First-principles data

PBEsol predicts that Pd3PtGeSi3 (P4mm, No. 99) has a volume of 14.5 Å³ per atom. PBEsol gives K3YLu2Te6 (C2/m, No. 12) a volume of 33.5 Å³ per atom. PET-MAD-S 1.6 (machine-learned potential) gives KC4N3 (P-1, No. 2) a volume of 18.1 Å³ per atom. Experimentally, unstrained ScAlO3 (Pnma) has a volume of 9.30 Å³/atom (283 K, diffraction). r²SCAN predicts that ScAlO3 (P21/m, No. 11) (+3% isotropic strain within the (100) plane) has a volume of 12.2 Å³ per atom. r²SCAN predicts that Rb2Li2GeO4 (C2/m, No. 12) has a volume of 12.4 Å³ per atom. r²SCAN predicts that YPt2Al (P63/mmc, No. 194) has a volume of 18.6 Å³ per atom. BLYP+U gives LuRu2P2 (I4/mmm, No. 139) a volume of 16.2 Å³ per atom. Experiment gives TlBr (Pm-3m) a volume of 31.52 Å³/atom (diffraction). LDA gives rock-salt TlBr (Fm-3m) a volume of 33.2 Å³ per atom. MS1 gives Nb2C (P-3m1, No. 164) (ε_[0001] = -1.2%, uniaxial) a volume of 13.9 Å³ per atom. HSE06 gives Cu2Si (Fm-3m) a volume of 14.1 Å³ per atom. When unstrained CaWO4 (I41/a) is measured, the volume is 13.03 Å³/atom (diffraction). HSE06 predicts that scheelite CaWO4 (ε_[001] = -3%, uniaxial) has a volume of 13.0 Å³ per atom. PET-MAD-S 1.6 (machine-learned potential) gives Sr2Ir2AlSi (P4mm, No. 99) a volume of 23.8 Å³ per atom. PBEsol gives Si2TeS3 (C2) a volume of 24.8 Å³ per atom. HSE06 gives Ag2Na3H5 (C2/m) a volume of 17.4 Å³ per atom. SevenNet-0 (machine-learned potential) predicts that Ba2CrTaSO5 (I4mm, No. 107) (remark: not the ground state) has a volume of 15.2 Å³ per atom. PET-OMat-S+D3(BJ) (machine-learned potential) gives SnSi7C8 (R3m, No. 160) a volume of 10.9 Å³ per atom. r²SCAN gives Nb3CrC4 (Pm-3m, No. 221) a volume of 10.9 Å³ per atom. r²SCAN gives ScB3N4 (P-43m, No. 215) a volume of 7.8 Å³ per atom. HSE06 gives BaAuAgSnGe (C2) a volume of 24.8 Å³ per atom. PET-OMAD-S (machine-learned potential) gives ScAl2N3 (I-4m2, No. 119) (under 5 GPa pressure) a volume of 11.3 Å³ per atom. r²SCAN+SOC gives MoPt (Pmma, No. 51) (-2.4% isotropic strain within the (010) plane) a volume of 14.7 Å³ per atom. r²SCAN predicts that GaAlN2 (P4/mmm, No. 123) (+2% isotropic strain within the (100) plane) has a volume of 9.1 Å³ per atom. HSE06 predicts that CoNi3Al8 (Pm-3m) has a volume of 14.9 Å³ per atom. LDA gives CuZnGaSe3 (Cm, No. 8) a volume of 21.2 Å³ per atom.